Simulation summary

We ran r2SCAN+rVV10 on the orthorhombic Au2CaSrAs2 (1 1 0) surface (No. 58) and found that its surface energy is 0.91 J m⁻².
We ran r²SCAN on the triclinic WVCaSrO6 (1 0 3) surface (No. 2) and found that its surface energy is 1.49 J m⁻².
We ran r²SCAN on the orthorhombic MgCa2S3 (0 0 1) surface (No. 62) and found that its surface energy is 0.61 J m⁻².
When orthorhombic MnY3O6 (No. 36) is calculated with r2SCAN+U, the density is 5.20 g/cc and the energy above the lowest-energy combination of other phases is 102 meV per atom.
When Y5B (Pmc21) is calculated with r²SCAN, the average volume per atom is 28.8 Å^3/atom.
We ran r²SCAN on the monoclinic VNbAs2 (1 0 1) surface (No. 11) and found that its surface energy is 1.26 J m⁻².
When CsHgF2 (P4/nmm) is calculated with r²SCAN, the elastic shear modulus is 6 GPa and the tensile modulus is 16 GPa.
When orthorhombic chromium(V) fluoride (No. 57) is calculated with r2SCAN+U+rVV10, the maximum magnetic moment on an individual atom is 0.84 Bohr magnetons, the μ0M is 0.00 T and the energy by which FM order is favored over the best competing order is -3 meV per magnetic atom.
When trigonal Be8MgC3N2 (No. 164) is calculated with r2SCAN+rVV10, the net spin moment is 0.00 μB per atom.
We ran r²SCAN on the tetragonal SnInMn2Ti4 (0 0 1) surface (No. 115) and found that its surface energy is 1.52 J m⁻².
When monoclinic MnCoZn2O4 (No. 7) is calculated with r2SCAN+U, the net spin moment is 0.00 μB per atom.
We ran r2SCAN+rVV10 on orthorhombic Al2DyPBr6 (No. 63) (remark: 4f levels left out) and found that its theoretical Eg^dir is 2.53 eV.
When the monoclinic MoAg2K8S8 (1 1 -2) surface (No. 5) is calculated with r²SCAN, the surface energy is 0.20 J m⁻².
When monoclinic SrGe2VO6 (No. 5) is calculated with r2SCAN+U (remark: the magnetic order is undecided), the maximum magnetic moment on an individual atom is 0.82 Bohr magnetons, the μ0M is 0.09 T and the energy by which FM order is favored over the best competing order is 0.0 meV per magnetic atom.
When trigonal VSc2ON2 (No. 164) is calculated with derived from VASP (r2SCAN) and from the RPA on formation and cohesion (on r2SCAN's orbitals), the RPA formation energy minus that of the density functional is 0.16 eV per atom.
We ran r²SCAN on tetragonal Zn8Cd14Ag22S9 (No. 115) and found that its formation energy per atom is -0.33 eV per atom.
We ran r²SCAN on orthorhombic FeWB (No. 62) and found that its maximum magnetic moment on an individual atom is 1.99 Bohr magnetons, its μ0M is 0.00 T, its magnitude of the spin polarization at the Fermi level is 0.00 % and its energy by which FM order is favored over the best competing order is -64 meV per magnetic atom. Measurements on it find an ordered moment of 0.8 μB (for Fe, 8 K, neutron powder diffraction).
When rhombohedral BiYO (No. 166) is calculated with r2SCAN+rVV10, the density is 7.35 g/cc, the energy above the lowest-energy combination of other phases is 189 meV per atom, the E_coh is 5.55 eV per atom and the DOS at EF is 0.17 per eV per atom.
We ran r2SCAN+rVV10 on MgHg2As2 (P42/nmc) and found that its average volume per atom is 25.8 Å^3/atom.
We ran BEEF-vdW on YFeSi (P4/nmm) and found that its formation energy per atom is -0.59 eV per atom.
When tetragonal Al5InMn3 (No. 129) is calculated with r²SCAN, the net spin moment is 0.42 μB per atom.
We ran r2SCAN+U+rVV10 on orthorhombic Fe3BiO6 (No. 33) and found that its average volume per atom is 12.0 Å^3/atom.
We ran PBEsol+DMFT at 600 K with U = 6.5 eV and a fixed double counting on half-Heusler PdTiSb (u: 6.5, double counting: fixed, bands: pbesol, kelvin: 600) and found that its magnetic-ion contribution to the states at the poorer edge of the DMFT gap (0 if there is no gap or a wide band sets it) is 0.00 %.
We ran r²SCAN on hexagonal Ni3ZrSc2Si3 (No. 187) (remark: the magnetic order is undecided) and found that its maximum magnetic moment on an individual atom is 0.15 Bohr magnetons, its μ0M is 0.03 T, its magnitude of the spin polarization at the Fermi level is 12 % and its energy by which FM order is favored over the best competing order is 0.0 meV per magnetic atom.